Simulation summary

According to B3LYP, marcasite-type ruthenium diphosphide has a lattice constant a of 5.144 Å, a b lattice parameter of 5.962 Å and a lattice constant c of 2.936 Å. Measurements on it find a = 5.117, b = 5.891, c = 2.871 Å (diffraction, on the paper's own axes).

According to optB88-vdW, B2 IrAl (Pm-3m) has a lattice constant a of 3.016 Å. When IrAl (Pm-3m) is measured, a = 2.983 Å (powder).

According to DFT (r2SCAN), α-molybdenum disilicide (No. 139) has a lattice constant a of 3.204 Å and a lattice constant c of 7.822 Å. In the lab, MoSi2 (I4/mmm) shows a = 3.2, c = 7.8 Å (tetragonal).

According to SCAN, rock-salt magnesia has a lattice constant a of 4.185 Å. In the lab, it shows a = 4.212 Å (powder, 298 K, fine-grained sample, X-ray camera).